Simulation summary

compound & space group & case & functional & remark & result & expt. \\
\hline
FeCuBi2O6 & R3 & - & PBEsol & not the ground state & onset of the high-absorption region (α ≥ 10/μm) 0.445 eV; reflectivity R(λ = 589 nm) 32.63 %; optical constant n at 589 nm 2.449; imaginary refractive index (589 nm) 1.627; optical constant n at 193 nm 1.901; imaginary refractive index (193 nm) 1.984 & - \\
monoclinic SrTaF₇ & P2₁/m, No. 11 & - & PBEsol & - & hole effective mass mh* harmonically averaged over directions 3.900 m_0 & - \\
orthorhombic CaGaF₅ & Immm, No. 71 & - & MACE-MPA-0 (machine-learned potential) & without LO-TO splitting & highest optical phonon frequency at Γ 537 cm⁻¹ & - \\
NaYCo4O8 & F-43m & - & r2SCAN & - & electron band mass 1.03 m_0 & - \\
Cu2ZnSnS4 & Pmn21 & at 8 GPa & M08-HX & - & onset of the high-absorption region (α ≥ 10/μm) 4.875 eV; reflectivity R(λ = 589 nm) 15.59 %; optical constant n at 589 nm 2.305; imaginary refractive index (589 nm) 0.000; optical constant n at 193 nm 2.788; imaginary refractive index (193 nm) 0.538 & Cu2ZnSnS4 (I-4) at ambient pressure: refractive index = 1.912 (at 193.7 nm, 300 K, spectroscopic ellipsometry) \\
cubic ZrFeRhGa & F-43m, No. 216 & - & PBEsol+SOC & - & DOS within ~0.2 eV of EF 0.168 states/eV per atom; mean carrier speed at the Fermi energy 2.788 10⁵ m/s & - \\
trigonal ordered Mg₀.₅Cd₀.₅S & P3m1, No. 156 & - & G0W0+BSE & - & refractive index at 589 nm including excitonic effects 2.312 & - \\
rhombohedral TiMoCN & R3m, No. 160 & under 6 GPa pressure & r2SCAN & - & DOS within ~0.2 eV of EF 0.358 states/eV per atom; mean carrier speed at the Fermi energy 5.641 10⁵ m/s & - \\
Mg6SnAl & P4/mmm & - & PBEsol & - & bulk elastic modulus 46 GPa & - \\
hexagonal LiZrPd₂ & P6₃/mmc, No. 194 & - & LDA & - & DOS within ~0.2 eV of EF 0.484 states/eV per atom & - \\
orthorhombic Mn₃HgS₄ & Pmm2, No. 25 & keeping the Cd₃HgS₄ lattice & r2SCAN & - & magnetic moment 1.88 μB per atom & - \\
BaSrHfS4 & Cmmm & - & BLYP & - & calculated bandgap energy 0.68 eV & - \\
monoclinic Ba₃Mg₃CdAu₄ & Cm, No. 8 & - & PBEsol & - & average volume per atom 26.2 Å^3/atom & - \\
CrN2 & P63/mmc & - & PET-OMat-S (machine-learned potential) & - & formation enthalpy -0.39 eV/atom & - \\
orthorhombic MgPb₃Se₂Te₂ & Cmmm, No. 65 & - & HSE06 & - & calculated lowest direct band-gap energy E_dir 0.777 eV; 50th-percentile optical transition energy 3.105 eV & - \\
triclinic C₈H₂₈F₆N₂O₄V₂ & P-1, No. 2 & - & r²SCAN+D3(BJ)+SOC & - & magnetic moment 0.04 μB per atom & - \\
rhombohedral Y₅C & R-3m, No. 166 & - & MACE-MPA-0 (machine-learned potential) & - & formation enthalpy -0.15 eV/atom & - \\
Ti8AgPdZn2 & I4/mmm & +1% uniaxial strain along [001] & HSE06 & - & calculated bandgap energy 0.00 eV & - \\
trigonal YBiO₃ & P-3m1, No. 164 & - & DD-r²SCANH & - & calculated lowest direct band-gap energy E_dir 3.816 eV & YBiO3 (defective fluorite-type cubic, Fm-3m): smallest direct gap = 3.6 eV (film, spectroscopic ellipsometry and optical transmission) \\
Ta3Nb2W3 & Immm & - & HSE06 & - & calculated bandgap energy 0.00 eV & - \\
orthorhombic Bi₂WO₆ & Aea2, No. 41 & -4.5% equibiaxial strain in (001) & GAM & - & electron band mass 1.16 m_0 & - \\
ZrICl & P1 & Cm order & r²SCAN+D3(BJ) & - & total energy with respect to the C2/m-ordered phase 37.91 meV/atom & - \\
cubic Cs₂InBiI₆ & Fm-3m, No. 225 & -3% equibiaxial strain in (111) & HSE06 & - & calculated lowest direct band-gap energy E_dir 1.026 eV; strain energy 3.021 meV/atom; average in-plane normal stress (+ tensile, − compressive) -0.300 GPa & - \\
Ir3Rh3Al2 & Pmmm & - & MACE-MPA-0 (machine-learned potential) & without LO-TO splitting & highest optical phonon frequency at Γ 239 cm⁻¹ & - \\